Simulation summary

r2SCAN predicts that RbCN5O3 in P21/c has a Bader partial charge averaged over Rb sites of 0.91 e, a Bader partial charge averaged over C sites of 1.48 e, a Bader partial charge averaged over N sites of -0.16 e and a Bader partial charge averaged over O sites of -0.54 e.

r2SCAN+U gives monoclinic FePO4 in P21/c a modulus of rigidity (G) of 30.9 GPa, an E of 78.9 GPa, a Poisson ratio of 0.28, a density ρ of 3.01 g/cm3, a bulk modulus of 46.9 GPa and a universal anisotropy factor A_U of 2.1. Experiment gives it a density of 3.049 g/cm³ (γ, crystal structure). Experiment gives FePO4 (P3121) a bulk modulus of 24.2 GPa (high-pressure neutron powder diffraction).